- orthorhombic MnCsPO₄ in #33: HSE06 calculated bandgap energy 5.02 eV
- monoclinic ScCu₅S₄ in #6: HSE06 calculated bandgap energy 1.54 eV
- V6SeS11 in Pmn21: HSE06 calculated bandgap energy 0.66 eV
- orthorhombic Ni₃MnN in #47: r2SCAN+rVV10 calculated bandgap energy 0.00 eV
- tetragonal RbCs₂Br₃ in #123, start: r²SCAN: GW (G₀W₀@r2SCAN) calculated bandgap energy 7.25 eV
- orthorhombic MnCsHO in #46: r²SCAN calculated bandgap energy 2.34 eV
- cubic Ca₂RbCsF₆ in #225: r2SCAN0 calculated bandgap energy 10.25 eV
- TlPt2S3 in R-3m: DD-r2SCANH with spin-orbit coupling calculated bandgap energy 1.32 eV
- cubic PdMnCs₂F₆ in #225: r²SCAN calculated bandgap energy 0.74 eV
- orthorhombic Cs₂GeI₄Br₂ in #44: HSE06 calculated bandgap energy 0.42 eV
- orthorhombic HfCuKS₃ in #63: HSE06 calculated bandgap energy 1.65 eV [lab value: band gap = 1.7 eV (powder, diffuse reflectance)]
- monoclinic HgLu₂F₈ in #12: HSE06 calculated bandgap energy 5.17 eV
- tetragonal ZnPbF₄ in #88: HSE06 calculated bandgap energy 5.75 eV
- Cs3Tl3Cr2Te6 in P-62m: r²SCAN calculated bandgap energy 0.74 eV
- monoclinic CdHgAsI in #10: HSE06 calculated bandgap energy 1.89 eV
- alpha-cristobalite BeF2 in P41212: r²SCAN calculated bandgap energy 9.23 eV